Calculated properties

According to r2SCAN, USiS (space group #129) (+0.8% (001) biaxial strain) (remark: doubtful) has a V/N of 20.4 Å³ per atom. Experiment gives unstrained USiS (P4/nmm) a volume of 19.59 Å³/atom (diffraction).

According to EAM (force field), PdCu4 (space group #71) has a V/N of 12.6 Å³ per atom. Experiment gives PdCu4 (P42/m) a volume of 12.44 Å³/atom (diffraction).

At the r2SCAN+D3(BJ) level, ordered CuSn0.5Ge0.5O3 (space group #25) (-1.5% (001) biaxial strain) shows a V/N of 11.6 Å³ per atom.

According to PBEsol, AuCrTe2 (space group #8) (remark: not the ground state) has a V/N of 24.7 Å³ per atom.

At the r2SCAN level, Mg2ZrTiNi4Bi4 (space group I-4) shows a V/N of 19.5 Å³ per atom.

According to PBEsol, L11 PtCu (space group #166) (-1% axial strain in the [11-20] direction) has a V/N of 13.4 Å³ per atom.

According to HSE06, Ti3Pd2PtIn3 (space group #189) has a V/N of 17.5 Å³ per atom.

At the SevenNet-0 (machine-learned potential) level, CsRbPdSi2 (space group #156) shows a V/N of 42.8 Å³ per atom.

At the PET-MAD-S 1.6 (machine-learned potential) level, AgCd2GaS4 (space group #6) shows a V/N of 23.8 Å³ per atom. When AgCd2GaS4 (Pmn21) is measured, the volume is 23.30 Å³/atom (293 K, diffraction).

At the MEAM (force field) level, Pt5Cu (space group #38) shows a V/N of 14.7 Å³ per atom.

At the PET-OMat-S (machine-learned potential) level, RuPt2AgCu4 (space group R-3m) shows a V/N of 13.8 Å³ per atom.

At the MACE-MPA-0 (machine-learned potential) level, MgIn2Ga (space group I-4m2) shows a V/N of 23.3 Å³ per atom.